When a (101) slab of BaIr$_{2}$As$_{2}$ (barium iridium arsenide) (I4/mmm, tetragonal) (15.4 Å thick) is calculated with HSEsol, the density of electronic states g(E) within roughly 0.2 eV on either side of the Fermi level is 0.282 states/eV per atom.
We ran MACE-MPA-0 (machine-learned potential) on Y$_{5}$Ge$_{4}$ (yttrium germanide) (C2/m, monoclinic) and found that its cell volume per atom is 24.0 Å³ per atom. In the lab, Y5Ge4 (Pnma) shows a volume of 24.04 Å³/atom (298 K, diffraction).
When a lead dopant on a tin site (Pb$_{Sn}$) (site 3 of 4) in Sn$_{4}$Ge$_{11}$Si (P3m1, trigonal) (substituted fraction x = 1/12) is calculated with DFT (r2SCAN), the density of electronic states g(E) within roughly 0.4 eV on either side of the Fermi level is 0.131 states/eV per atom.
When the (11-20) surface of AgCuAl4 (P3m1) (4.2 Å film) is calculated with DFT-PBEsol (remark: doubtful: the cells may differ in a second way, such as a distortion that only some of them made, so their differences needn't come from the stated change), the WF is 4.28 eV.
We ran DD-RSH-CAM on an aluminum dopant on a zinc site (Al$_{Zn}$) in NaZnP (sodium zinc phosphide) (P6$_{3}$/mmc, hexagonal) (substituted fraction x = 1/8) (remark: doubtful: a missing or small moment may come from starting with too little spin, or none) and found that its calculated maximum gap around the Fermi energy is 1.201 eV, its net spin magnetisation per cell is 0.000 Bohr magnetons and its maximum atom-resolved spin moment is 0.000 Bohr magnetons.
We ran DFT (r2SCAN) on a silver dopant on a silicon site (Ag$_{Si}$) in SiN$_{2}$ (Pa$\bar{3}$, cubic) (substituted fraction x = 1/16) and found that its net spin magnetisation per cell is 1 Bohr magnetons and its maximum atom-resolved spin moment is 0.333 Bohr magnetons.
When a copper dopant on a manganese site (Cu$_{Mn}$) in RbMnI$_{3}$ (rubidium manganese iodide) (P6$_{3}$/mmc, hexagonal) (substituted fraction x = 1/6) is calculated with hybrid DFT (HSE06), the calculated maximum gap around the Fermi energy is 2.825 eV, the net spin magnetisation per cell is 4 Bohr magnetons and the maximum atom-resolved spin moment is 4.523 Bohr magnetons.
When a (100) film of Ba-Pt-Au-Bi compound BaPtAuBi$_{2}$ (thickness: approx. 10 Å, indexing: ordered cell, substitution: As for outermost Bi) is calculated with DFT-PBEsol, the density of electronic states g(E) within roughly 0.2 eV on either side of the Fermi level is 0.401 states/eV per atom.
When a tin dopant on an antimony site (Sn$_{Sb}$) in Zr$_{5}$Al$_{2}$Sb (zirconium aluminum antimonide) (Fmmm, orthorhombic) (substituted fraction x = 1/4) is calculated with DFT-PBEsol, the ΔE$_{sub}$ is 0.65 eV.
When a neutral indium vacancy (V$_{In}$) (site 7 of 7) in In$_{7}$AlP$_{4}$As$_{4}$ (Pm, monoclinic) (calculated in a cell of 32 atoms) is calculated with DFT (r2SCAN) (remark: doubtful: the moment doesn't fit the electron count, so bands are partly filled on this k-mesh), the calculated energy of the lowest unoccupied state relative to the highest occupied state is 0.000 eV.
When Ag substituting for Cu in Ca4Cu (Cc) (1 in 6) is calculated with PET-OMat-S (machine-learned potential), the ΔE$_{sub}$ is -0.55 eV.
We ran DFT-PBEsol on a (110) slab of HfZr$_{2}$NbN$_{4}$ (hafnium zirconium niobium nitride) (P4/mmm, tetragonal) (11.2 Å thick) and found that its surface energy is 1.55 J m-2.
We ran hybrid DFT (HSE06) on Hf2ZrNi2Si3 (C2/m) and found that its density of electronic states g(E) within roughly 0.4 eV on either side of the Fermi level is 0.351 states/eV per atom.
When neutral antisite platinum on the selenium sublattice (Pt$_{Se}$) (next to 3 Sn) in SnPtSe$_{4}$ (tin platinum selenide) (P$\bar{3}$m1, trigonal) (calculated in a cell of 24 atoms) is calculated with rev-vdW-DF2, the density of electronic states g(E) within roughly 0.4 eV on either side of the Fermi level is 0.204 states/eV per atom.
When Mo$_{4}$Cr$_{2}$S$_{4}$AsSe$_{7}$ (Pm, monoclinic) (near pair) is calculated with GAM (remark: doubtful: the moment doesn't fit the electron count, so bands are partly filled on this k-mesh), the net spin magnetisation per cell is 8.625 Bohr magnetons and the maximum atom-resolved spin moment is 2.760 Bohr magnetons.
When a neutral sulfur vacancy (V$_{S}$) in a sheet of HfSSe (36-atom supercell, referenced to the pure elements) is calculated with DFT-PBEsol, the defect formation enthalpy ΔH$_{f}$ is 3.26 eV.
When Sr$_{2}$Mn$_{3}$As$_{2}$O$_{2}$ (100) (I4/mmm, tetragonal) (5.8 Å thick) is calculated with DFT-PBEsol, the density of electronic states g(E) within roughly 0.2 eV on either side of the Fermi level is 0.541 states/eV per atom, the spin polarization ratio near the Fermi energy is -44.68 % and the maximum atom-resolved spin moment is 3.636 Bohr magnetons.
We ran SCAN on Mg15Bi (P-6m2) and found that its density of electronic states g(E) within roughly 0.4 eV on either side of the Fermi level is 0.416 states/eV per atom.
We ran optPBE-vdW on a (110) slab of Ag$_{2}$Cu$_{3}$F$_{8}$ (silver copper fluoride) (C2/m, monoclinic) (15.3 Å thick) and found that its maximum atom-resolved spin moment is 0.696 Bohr magnetons.
When Rb$_{4}$K$_{8}$SbAsBi$_{2}$ (Imm2, orthorhombic) is calculated with MACE-MPA-0+D3(BJ) (machine-learned potential), the polycrystalline transverse sound velocity is 1.327 km/s and the Debye temperature Θ$_{D}$ from the average sound velocity is 126.2 K.
We ran rev-vdW-DF2 on Mo$_{2}$STe$_{3}$ (Pmn2$_{1}$, orthorhombic) and found that its cell volume per atom is 23.6 Å³ per atom.
When a hafnium dopant on an indium site (Hf$_{In}$) in chalcopyrite copper indium telluride (substituted fraction x = 1/8) is calculated with DFT (LDA) (remark: doubtful: the moment doesn't fit the electron count, so bands are partly filled on this k-mesh), the net spin magnetisation per cell is 0.788 Bohr magnetons and the maximum atom-resolved spin moment is 0.385 Bohr magnetons.
When Mg$_{2}$Cd$_{4}$S$_{3}$Se$_{3}$ (P2/m, monoclinic) is calculated with M06-2X, the calculated maximum gap around the Fermi energy is 3.945 eV and the calculated energy of the lowest unoccupied state relative to the highest occupied state is 3.945 eV.
When LiMgBN$_{2}$ (100) (I$\bar{4}$m2, tetragonal) (15.1 Å thick) is calculated with DFT (LDA), the E$_{vac}$ − E$_{CBM}$ is 2.60 eV.